First-principles data

ordered ZnTe0.5S0.5 (I-42d), temperature: 600, bands: hse06, carriers: electrons, doping: 19 / strained cells' levels (r2SCAN, without spin-orbit coupling) / CBM deformation potential E_def: 7.0 eV
TaNiPt2 (Pmmn) / r2SCAN / calculated band gap Eg: 0.00 eV
SrGaGe (P6_3/mmc) / r2SCAN with the coupling to phonons / Sommerfeld coefficient γ (r2SCAN, SOC-corrected where applicable): 4.16 mJ/(mol K²)
Ti5As3 (Pnma) / G₀W₀@r2SCAN / G0W0 quasiparticle lifetime of electrons 2 eV above the Fermi level: 3.6 fs / G0W0 electron inelastic mean free path at 2 eV: 0.3 nm / G0W0 electron inelastic mean free path at 5 eV: 0.3 nm / G0W0 quasiparticle lifetime of holes 2 eV below the Fermi level: 3.7 fs / inelastic scattering length of holes at 2 eV in the G0W0 approximation: 0.5 nm
θ-CuAl2 (I4/mcm) / phonons alone in r2SCAN, at 300 K / r2SCAN electron mean free path at 300 K, including any spin-orbit correction: 15.6 nm / phonon contribution to the electrical resistivity at 300 K: 5.58 μΩ-cm [experiment: resistivity 6 μΩ cm]
Pd2Se (Pnma) / r2SCAN / average volume per atom: 16.6 Å3/atom
Cs2HgSiTe4 (I-42m) / r2SCANh / average volume per atom: 39.1 Å3/atom
ordered Cd0.5Zn0.5Te (I-42d) / HSEsol / average volume per atom: 30.8 Å3/atom
AgClF (P2_1/c) / HSE06 / calculated band gap Eg: 1.83 eV
MgMnO4 (Cmcm) / r2SCAN+U / average volume per atom: 11.9 Å3/atom
tetragonal Y2Ge2O7 / r2SCAN / net spin moment: 0.00 μ_B/atom
BaMn2O4 (Pbcm) / r2SCAN+U, with HSE06's ε∞ / highest optical phonon frequency for q → 0 including the nonanalytic term: 752 1/cm
ZnCo2S4 (Fd-3m) / r2SCAN / ΔHf: -0.65 eV atom⁻¹
Ag2BeSnTe4 (I-4), temperature: 300 / r2SCAN+rVV10 / lattice contribution to the thermal conductivity at 300 K, maximized over direction (Boltzmann equation, r2SCAN functional): 1.72 W/(m K) / directionally averaged lattice thermal conductivity κl at 300 K for a monoisotopic composition (Peierls–Boltzmann equation, r2SCAN): 1.66 W/(m K) / r2SCAN BTE 4ph share of heat-carrying phonon scattering at T = 300 K: 24.3 % / phonon mean free path at 50% cumulative lattice thermal conductivity at 300 K (BTE, r2SCAN): 64.9 nm / lattice thermal conductivity along the a axis at 300 K from the Boltzmann transport equation with r2SCAN: 1.72 W/(m K) / κL along b at 300 K (r2SCAN, phonon BTE): 1.72 W/(m K)
schafarzikite-type NiSb2O4 / r2SCAN+U+rVV10 / modulus of rigidity: 20 GPa / modulus of elasticity: 54 GPa
LaCuOSe (P4/nmm) / Boltzmann equation in r2SCAN / mean fractional phonon linewidth at T = 300 K from r²SCAN Boltzmann transport calculations: 19.21 %
BiSb3S6 (P2_1/m), plane: (-1 0 2), donors: 5, acceptors: 5, bias: 0.3 / HSE06 with spin-orbit coupling, on the junction's k-mesh / calculated SOC-included band gap of the junction's host crystal: 1.24 eV
Na2MgSiO4 (Pc) / HSE06 / net spin moment: 0.00 μ_B/atom
(110) NiTiTeO6 surface (P4_2nm) / r2SCAN+U / surface energy per unit area: 1.09 J/m2
MnP-type ZrTe (Pnma) / Meep, on r2SCAN / ER of the wire-grid polarizer (WGP) at 365 nm: 24.5 dB / WGP transmittance at 365 nm: 66 %
CaGa2GeN4 (I-42m) / r2SCAN / lattice contribution to the thermal conductivity at 300 K, maximized over direction (Boltzmann equation, r2SCAN functional): 27.58 W/(m K) / relative increase in r²SCAN κ_lat at T = 300 K on removing phonon-isotope scattering: 2.8 %
Ti6ZnSn (Pm-3) / r2SCAN / average volume per atom: 17.1 Å3/atom
cubic CaF2 / QSGW with the vertex / Eg (QSGW with vertex corrections): 12.72 eV / lowest direct QP bandgap (QSGW incl. vertex correction): 13.01 eV [experiment: band gap 11.8 eV, smallest direct gap 12.1 eV (far-UV reflectance)]
K3Se2S (P-62m) / r2SCAN / effective hole mass mh* along the direction of largest mass: 3.64 m_0 / energy separation to the next band at the valence band maximum: 0.00 eV / closest approach in energy of the top valence band to the next lower band around the VBM: 0.00 eV / abs(Ev↑ − Ev↓): 0.00 eV
Y4C5 (Pbam) / r2SCAN+rVV10, from the optical spectrum / Drude plasma energy ħω_p: 3.32 eV
Sc4PSe3 (Cmmm), wavelength: 633, thickness: 10 / PBEsol / ⟨σ_abs⟩/V over the 400–700 nm band for a small sphere in H₂O: 16.9 μm² per μm³ / ⟨σ_abs⟩/V over the 700–1350 nm band for a small sphere in H₂O: 15.9 μm² per μm³ / average interband ε2 from 800 to 2500 nm: 15.0
MgSnAsP (I2_12_12_1) / r2SCAN+rVV10 / lattice contribution to the thermal conductivity at 300 K, maximized over direction (Boltzmann equation, r2SCAN functional): 13.13 W/(m K)
AuSbAs (P2_13) / r2SCAN+rVV10 / bulk modulus B: 95 GPa
(010) Ho5SiSe5 surface (C2/m) / r2SCAN / electron work function: 3.43 eV
Fe3Rh (P4/mmm), (311) surface / r2SCAN / surface energy per unit area: 2.56 J/m2
SrZn2O3 (Immm) / G₀W₀@r2SCAN (with r2SCAN's spin-orbit coupling added) / calculated minimum direct band gap (G0W0+SOC): 4.08 eV
YMoB4 (Pbam) / r2SCAN+rVV10, averaged at 300 K / direction-averaged hole mass: 0.47 m_0